Simulation summary

PBEsol gives cubic antiperovskite SnBa3N a near-Fermi-level density of states (DOS, window half-width ≈ 0.4 eV) of 1.107 states/eV per atom. SOGGA predicts that orthorhombic Pt3NiGe2 (space group Pmc21) (remark: doubtful: it relaxed to a cell whose proportions differ from the given one's by over 8%) has a near-Fermi-level density of states (DOS, window half-width ≈ 0.4 eV) of 0.432 states/eV per atom. r2SCAN predicts that an Au_W center in tetragonal WO3 (space group P4/ncc) (site fraction 1/8) has a total magnetic moment per cell of 1 Bohr magnetons. vdW-DF-C09 predicts that Co4Cu5 (space group I4/mmm) (remark: doubtful: it includes the strain energy of another functional's geometry) has a ΔHf of 0.1 eV/atom. HSE12s gives Mg5Pt3 (space group I4/mcm) a calculated band gap Eg of 0.0 eV. r2SCAN predicts that orthorhombic ZnMg4Sr (space group Pmma) has a near-Fermi-level density of states (DOS, window half-width ≈ 0.4 eV) of 0.462 states/eV per atom. r2SCAN gives a neutral Vac_As center (8-fold site) in tetragonal Mg4CsAs3 (space group P4/mmm) (supercell of 32 atoms) a calculated electronic gap between occupied and empty levels of 0.000 eV. HISS gives a tetragonal PdLa2O2(1 0 0) slab (space group I4/mmm) (7.9 Å thick layer) a VBM depth below vacuum of 2.8 eV. r2SCAN gives full-Heusler AlCo2Mn a lattice parameter a of 5.661 Å. When it is measured, a = 5.755 Å. r2SCAN gives a trigonal MoTaAs2(10-10) slab (space group P-3m1) (8.6 Å thick layer) a near-Fermi-level density of states (DOS, window half-width ≈ 0.2 eV) of 0.755 states/eV per atom. r2SCAN predicts that monoclinic Pb4Sr2TeSe5 (space group C2) (remark: doubtful) has an effective mass of electrons of 0.23 mₑ. LDA predicts that a neutral Vac_Co center in hexagonal Sn2CuCo (space group P-6m2) (pure-element reservoirs, 32-atom supercell) (remark: doubtful: it includes the strain energy of another functional's geometry) has an E_form of 0.5 eV. MACE-MPA-0 (machine-learned potential) predicts that a monoclinic Bi2Mg(0 0 1) slab (space group C2/m) (8.6 Å thick layer) has a surface energy σ of 0.2 J/m2. SCAN gives a rhombohedral Al3InN4(11-20) slab (space group R3m) (8.0 Å thick layer) a VBM depth below vacuum of 5.4 eV. PBEsol gives the (001) surface of BaAgSi (space group P213) (10.2 Å film) a work function φ of 3.4 eV. r2SCAN gives a trigonal TlBaAs(11-20) slab (space group P3m1) (4.6 Å thick layer) (remark: doubtful) a work function φ of 3.0 eV. PBEsol predicts that a half-Heusler IrTiAs(1 1 0) slab (4.2 Å thick layer) has an electron affinity (EA) of 4.0 eV. r2SCAN predicts that a neutral Vac_Ge center in orthorhombic ZrGe2Si3N8 (space group Imm2) (supercell of 28 atoms) has a total magnetic moment per cell of 2 Bohr magnetons and a largest atomic spin magnetic moment of 0.538 Bohr magnetons. r2SCAN predicts that a neutral Au_Rh center in tetragonal Au2RhY (space group I4/mmm) (supercell of 36 atoms) has an avg. 1NN radial relaxation around the defect (+ outward, − inward) of 0.043 Å and a maximum host-atom displacement Δr_max of 0.101 Å. r2SCAN gives a neutral Vac_Y center (next to 2 Al and 2 Se) in monoclinic AlY4Se2 (space group P21/m) (supercell of 28 atoms) a near-Fermi-level density of states (DOS, window half-width ≈ 0.4 eV) of 0.657 states/eV per atom. PET-OMAD-S (machine-learned potential) predicts that monoclinic Y4Si5Ge (space group C2/m) has a ΔHf of -0.8 eV/atom. HISS predicts that the (110) surface of Pd4Au5 (space group I4/mmm) (12.0 Å film) has a calculated band gap Eg of 0.0 eV. r2SCAN gives a neutral Vac_Cr center in tetragonal RhIr2Cr (space group I4/mmm) (supercell of 32 atoms) an avg. 1NN radial relaxation around the defect (+ outward, − inward) of -0.019 Å and a maximum host-atom displacement Δr_max of 0.032 Å. r2SCAN predicts that a hexagonal Al3Cu3Ni2(10-10) slab (space group P-62m) (11.2 Å thick layer) has a ⟨dNN⟩ of 2.451 Å, an extent of the slab's atomic coordinates along the surface normal of 9.909 Å and a shortest interatomic distance of 2.387 Å. HSE06 predicts that a trigonal CuMgNaF6(11-20) slab (space group P312) (10.3 Å thick layer) (remark: doubtful: the run may have ended in a false, metastable or unconverged electronic or spin state) has a largest atomic spin magnetic moment of 1.302 Bohr magnetons. PET-OMat-S (machine-learned potential) predicts that a cubic ZnIr2Zr(1 1 0) slab (space group Fm-3m) (4.4 Å thick layer) has a surface energy σ of 1.7 J/m2. HSE06 gives an orthorhombic Cu2BaTe2(0 1 0) slab (space group Pnma) (6.6 Å thick layer) a surface energy σ of 0.4 J/m2. PBEsol gives a rhombohedral ZrAg2Cl6(0001) slab (space group R-3) (11.7 Å thick layer) a VBM depth below vacuum of 6.7 eV. HSEsol gives a monoclinic Ga3La(1 0 0) slab (space group C2/m) (10.9 Å thick layer) (remark: doubtful: it includes the strain energy of another functional's geometry) a surface energy σ of 1.0 J/m2. HISS+SOC predicts that tetragonal Au2Rh2Sr4CN (space group I4/mmm) has a near-Fermi-level density of states (DOS, window half-width ≈ 0.4 eV) of 0.244 states/eV per atom and a formation energy referenced to the P4/mmm phases of Sr2RhAuN and Sr2RhAuC of -47.41 meV per atom. r2SCAN gives monoclinic Cd4SSe3 (space group C2/m) a lattice parameter a of 13.20 Å, a b of 3.979 Å and a lattice constant c of 6.898 Å. rVV10 predicts that a sheet of In2S2Se (space group R-3m) (1 layer) has a directionally averaged hole effective mass (harmonic mean) of 0.849 mₑ.